{"formula": "Ca3Fe2Si3O12", "sg": "Ia-3d", "experiment": "a = 12.048 Å (andradite)", "xc": "LDA", "unit-cell parameter a [Å]": 11.904}
{"formula": "EuMnO3", "sg": "Pnma", "experiment": "a = 5.866, b = 7.448, c = 5.34 Å (diffraction, on the paper's own axes)", "xc": "vdW-DF-cx", "unit-cell parameter a [Å]": 5.370, "unit-cell edge length b [Å]": 7.587, "lattice parameter c [Å]": 5.369}
{"formula": "NiWO4 (nickel tungsten oxide)", "sg": "P2/c", "experiment": "a = 4.6, b = 5.666, c = 4.912 Å (powder X-ray diffraction, on the paper's own axes)", "xc": "r²SCAN", "unit-cell parameter a [Å]": 4.583, "unit-cell edge length b [Å]": 5.661, "lattice parameter c [Å]": 4.903, "∠(a, c) [deg]": 89.84}
{"formula": "L12 YbIn3", "experiment": "a = 4.611 Å (diffraction)", "xc": "r²SCAN", "unit-cell parameter a [Å]": 4.605}
{"formula": "fluorite-type strontium dichloride", "sg": "Fm-3m", "experiment": "a = 6.99 Å (CaF2 type)", "xc": "HSE06+D3", "unit-cell parameter a [Å]": 6.902}
{"formula": "YAu3", "sg": "Pmmn", "xc": "RPBE", "unit-cell parameter a [Å]": 5.092, "unit-cell edge length b [Å]": 6.328, "lattice parameter c [Å]": 5.186}
{"formula": "FeGa3 (iron trigallide)", "sg": "P4_2/mnm", "experiment": "a = 6.263, c = 6.556 Å (tP16)", "xc": "OFR2", "unit-cell parameter a [Å]": 6.171, "lattice parameter c [Å]": 6.479}
{"formula": "LiBa4Ga5Se12", "sg": "P-42_1c", "experiment": "a = 13.591, c = 6.515 Å (93 K, diffraction)", "xc": "SCAN", "unit-cell parameter a [Å]": 13.698, "lattice parameter c [Å]": 6.544}
{"formula": "Ni3Sn-type LaAl3", "sg": "P63/mmc", "experiment": "a = 6.667, c = 4.616 Å (Ni3Sn type, X-ray powder diffraction)", "xc": "AM05", "unit-cell parameter a [Å]": 6.597, "lattice parameter c [Å]": 4.587}
{"formula": "PdCrO2", "sg": "R-3m", "experiment": "a = 2.923, c = 18.093 Å (delafossite, 300 K, hexagonal setting, synchrotron X-ray powder diffraction)", "xc": "r2SCAN0", "unit-cell parameter a [Å]": 2.925, "lattice parameter c [Å]": 17.943}
{"formula": "3C-carborundum", "experiment": "a = 4.36 Å (3C, 300 K)", "xc": "PBEsol", "unit-cell parameter a [Å]": 4.357}
{"formula": "gamma′-Fe4N", "sg": "Pm-3m", "experiment": "a = 3.802 Å (cubic, powder, in-house X-ray diffraction)", "xc": "optB86b-vdW", "unit-cell parameter a [Å]": 3.759}
{"formula": "CePO4 (cerium orthophosphate)", "sg": "P2_1/c", "experiment": "b = 7.025 Å (powder X-ray diffraction, on the paper's own axes)", "xc": "revTPSS", "unit-cell parameter a [Å]": 6.459, "unit-cell edge length b [Å]": 7.049, "lattice parameter c [Å]": 8.223, "∠(a, c) [deg]": 126.17}
{"formula": "cubic BaSnO3", "sg": "Pm-3m", "experiment": "a = 4.117 Å (cubic)", "xc": "vdW-DF-cx", "unit-cell parameter a [Å]": 4.128}
{"formula": "PbCl2-type thorium disulphide", "sg": "Pnma", "experiment": "a = 7.263, b = 4.267, c = 8.617 Å (diffraction, on the paper's own axes)", "xc": "SCAN", "unit-cell parameter a [Å]": 7.268, "unit-cell edge length b [Å]": 4.299, "lattice parameter c [Å]": 8.629}
{"formula": "K3Cr2P3S12", "sg": "P2_1/c", "xc": "HSEsol", "remark": "it relaxed far from the starting structure", "unit-cell parameter a [Å]": 9.797, "unit-cell edge length b [Å]": 12.374, "lattice parameter c [Å]": 19.265, "∠(a, c) [deg]": 113.80}
{"formula": "Ta5Ge3", "sg": "I4/mcm", "experiment": "a = 6.599, c = 12.01 Å (α)", "xc": "rVV10", "unit-cell parameter a [Å]": 6.703, "lattice parameter c [Å]": 12.172}
{"formula": "fcc strontium", "experiment": "a = 6.085 Å (α, cF4)", "xc": "MS2", "unit-cell parameter a [Å]": 6.008}
{"formula": "rhombohedral potassium iodate", "sg": "R3m", "xc": "revPBE+D3", "unit-cell parameter a [Å]": 6.265, "lattice parameter c [Å]": 8.001}
{"formula": "MoPt", "sg": "Pmma", "experiment": "a = 4.475, b = 2.729, c = 4.914 Å (on the paper's own axes)", "xc": "LAK", "unit-cell parameter a [Å]": 4.521, "unit-cell edge length b [Å]": 2.760, "lattice parameter c [Å]": 5.010}
{"formula": "LaRu4P12", "sg": "Im-3", "experiment": "a = 8.056 Å", "xc": "r2SCANh", "unit-cell parameter a [Å]": 8.058}
{"formula": "BiCuOSe (bismuth copper selenium oxide)", "sg": "P4/nmm", "experiment": "a = 3.921, c = 8.913 Å (298 K)", "xc": "HSEsol", "unit-cell parameter a [Å]": 3.878, "lattice parameter c [Å]": 8.888}
{"formula": "EuCd2P2", "sg": "P-3m1", "experiment": "a = 4.324, c = 7.179 Å (powder X-ray diffraction)", "xc": "r2SCAN+D3", "unit-cell parameter a [Å]": 4.308, "lattice parameter c [Å]": 7.050}
{"formula": "rhombohedral antimony(III) iodide", "sg": "R-3", "experiment": "a = 7.48 Å (BiI3 type)", "xc": "PBE+D3", "unit-cell parameter a [Å]": 7.393, "lattice parameter c [Å]": 20.484}